How well do first-principles methods describe V3Sn (Pm-3n)?

Volume: lab: 15.23 Å³/atom (diffraction); 15.35 Å³/atom (diffraction); 15.39 Å³/atom (diffraction); 14.99 Å³/atom (diffraction) | calculated: r2SCAN 15.88 Å³/atom